| crystal | space group | case | measured | functional | remark | result |
|---|---|---|---|---|---|---|
| Pd₅SnSe₂ | I4/mmm, tetragonal | (001) biaxial strain, ε = -1.5% | - | HSE06+D3(BJ) | - | density of states within about 0.2 eV of the Fermi level 0.262 states/eV per atom; energy relative to the unstrained cell 4.185 meV/atom; mean in-plane stress, positive in tension -2.808 GPa |
| Y₅Co₄Cu | P4/mmm, tetragonal | with the lattice vectors of Sc₅Co₄Cu | - | DFT (PBEsol) | doubtful | density of states within about 0.2 eV of the Fermi level 0.562 states/eV per atom |
| NdRhIn₂ | Cmcm, orthorhombic | - | - | DFT (PBEsol) | - | density of states within about 0.2 eV of the Fermi level 1.540 states/eV per atom; spin polarisation near the Fermi level 74.76 %; largest spin moment on one atom 3.186 μB |
| W₃Hg | Pm3̄n, cubic | with the lattice vectors of Ta₃Hg | - | DFT (PBEsol) | - | density of states within about 0.2 eV of the Fermi level 0.422 states/eV per atom |
| Ta3TiRh2 | P4mm | - | - | DFT-LDA | - | density of states within about 0.2 eV of the Fermi level 0.843 states/eV per atom |
| LaCuAs | P63/mmc | on the lattice of LaAgAs | - | HISS | - | density of states within about 0.2 eV of the Fermi level 0.758 states/eV per atom |
| SrPd₅ | P6/mmm, hexagonal | - | - | vdW-DF-cx | - | density of states within about 0.2 eV of the Fermi level 0.906 states/eV per atom |
| Ti4PAsBiSb | P2/m | - | - | DFT (PBEsol) | - | density of states within about 0.2 eV of the Fermi level 0.654 states/eV per atom; shear modulus (Hill average) 55.41 GPa; Young's modulus (Hill average) 142.1 GPa; Poisson's ratio (Hill average) 0.282; longitudinal speed of sound in a polycrystal 5.112 km/s; transverse speed of sound in a polycrystal 2.815 km/s |
| SrMn₂Bi₂ | P3̄m1, trigonal | - | - | hybrid DFT (HSE06) | not the ground state | density of states within about 0.2 eV of the Fermi level 0.030 states/eV per atom; spin polarisation near the Fermi level -49.14 %; shear modulus (Hill average) 22.42 GPa; Young's modulus (Hill average) 56.30 GPa; elastic constant C11 72.28 GPa; elastic constant C12 26.12 GPa |
| Mg₃Au₄Al | P4/mmm, tetragonal | - | - | BLYP | - | density of states within about 0.2 eV of the Fermi level 0.300 states/eV per atom |
| LaCu4In | Cmmm | - | - | r2SCAN+SOC | - | density of states within about 0.2 eV of the Fermi level 0.507 states/eV per atom |
| TaCo2Al | Fm-3m | -2.25% uniaxial strain along [110] | unstrained TaCo2Al (Fm-3m): ordered moment = 0.75 μB (for Co) | PBEsol+SOC | - | density of states within about 0.2 eV of the Fermi level 0.510 states/eV per atom; largest spin moment on one atom 0.943 μB; largest orbital moment on one atom, in size 0.053 μB |
| Zr₂WIn | P4/mmm, tetragonal | - | - | MS-PBEl | - | density of states within about 0.2 eV of the Fermi level 0.567 states/eV per atom; mean Fermi velocity 4.243 10⁵ m/s |
| Ru₃Al₅ | P2/m, monoclinic | - | - | HSE12s+SOC | - | density of states within about 0.2 eV of the Fermi level 0.333 states/eV per atom |
| B1 InSe | - | (001) biaxial strain, ε∥ = +2.25%, ε⊥ = 0 | - | TPSS | - | density of states within about 0.2 eV of the Fermi level 0.520 states/eV per atom; mean Fermi velocity 7.891 10⁵ m/s; energy relative to the unstrained cell 8.398 meV/atom; mean in-plane stress, positive in tension 2.207 GPa |
| Hf₂ZrRh | P4/mmm, tetragonal | uniaxial [110] strain of +0.8% | - | r2SCAN+SOC | - | density of states within about 0.2 eV of the Fermi level 0.881 states/eV per atom; mean Fermi velocity 3.451 10⁵ m/s; energy relative to the unstrained cell 0.559 meV/atom; uniaxial stress, positive in tension 1.050 GPa |
| NbPt | Amm2 | - | - | PBEsol+SOC | - | density of states within about 0.2 eV of the Fermi level 0.980 states/eV per atom |
| Heusler YCu2In | Fm-3m | - | - | DFT (r2SCAN) | - | density of states within about 0.2 eV of the Fermi level 0.325 states/eV per atom; mean Fermi velocity 7.146 10⁵ m/s; Drude plasma energy (mean over directions) 5.022 eV; resistivity times mean free path, ρλ (mean over directions) 14.47 10⁻¹⁶ Ω m² |
| In4BNP4 | R3m | on the lattice of Ga4BNP4 | - | optB88-vdW | - | density of states within about 0.2 eV of the Fermi level 0.045 states/eV per atom |
| AuCu | Pm3̄m, cubic | - | - | DFT (PBEsol) | - | density of states within about 0.2 eV of the Fermi level 0.287 states/eV per atom; mean Fermi velocity 12.46 10⁵ m/s |
| YMo₂B₆ | P6/mmm, hexagonal | - | - | PBEsol+SOC | - | density of states within about 0.2 eV of the Fermi level 0.470 states/eV per atom |
| HfPdNi₂Ge₂ | P4mm, tetragonal | (001) biaxial strain, ε = +3% | - | hybrid DFT (HSE06) | - | density of states within about 0.2 eV of the Fermi level 0.599 states/eV per atom |
| Ti₃Al | Pmmn, orthorhombic | - | - | TM | - | density of states within about 0.2 eV of the Fermi level 0.903 states/eV per atom |
| W4Ru | I4/mmm | on the lattice of W4Ag | - | BEEF-vdW | - | density of states within about 0.2 eV of the Fermi level 1.247 states/eV per atom |
| AgAl7 | Cmmm | on the lattice of CuAl7 | - | SG4 | - | density of states within about 0.2 eV of the Fermi level 0.328 states/eV per atom |
| La₂PtGa₃ | Imm2, orthorhombic | - | - | TM | - | density of states within about 0.2 eV of the Fermi level 0.749 states/eV per atom |
| NiRh₂Ga₃ | P4/mmm, tetragonal | with the lattice vectors of IrRh₂Ga₃ | - | DFT (r2SCAN) | - | density of states within about 0.2 eV of the Fermi level 0.520 states/eV per atom; Drude plasma energy (mean over directions) 4.760 eV; Drude plasma energy (in the basal plane) 4.841 eV; Drude plasma energy (along c) 4.593 eV; resistivity times mean free path, ρλ (mean over directions) 11.81 10⁻¹⁶ Ω m²; resistivity times mean free path, ρλ (in the basal plane) 12.21 10⁻¹⁶ Ω m² |
| Ni2In-type Mg₂Sn | - | - | - | LDA (VWN)+SOC | - | density of states within about 0.2 eV of the Fermi level 0.419 states/eV per atom |
| LuAl | Pm-3m | - | - | rSCAN | - | density of states within about 0.2 eV of the Fermi level 0.378 states/eV per atom; mean Fermi velocity 7.099 10⁵ m/s |
| TiMo₂ | Cmmm, orthorhombic | - | - | DFT-LDA | - | density of states within about 0.2 eV of the Fermi level 1.099 states/eV per atom |
| GeHf₃C₃Sn | Pmm2, orthorhombic | - | - | SCAN | - | density of states within about 0.2 eV of the Fermi level 0.430 states/eV per atom |
| CoB | Pnma, orthorhombic | [001]–[010] shear strain: +3% | - | rVV10 | - | density of states within about 0.2 eV of the Fermi level 0.267 states/eV per atom; energy relative to the unstrained cell 4.477 meV/atom; shear stress 6.090 GPa |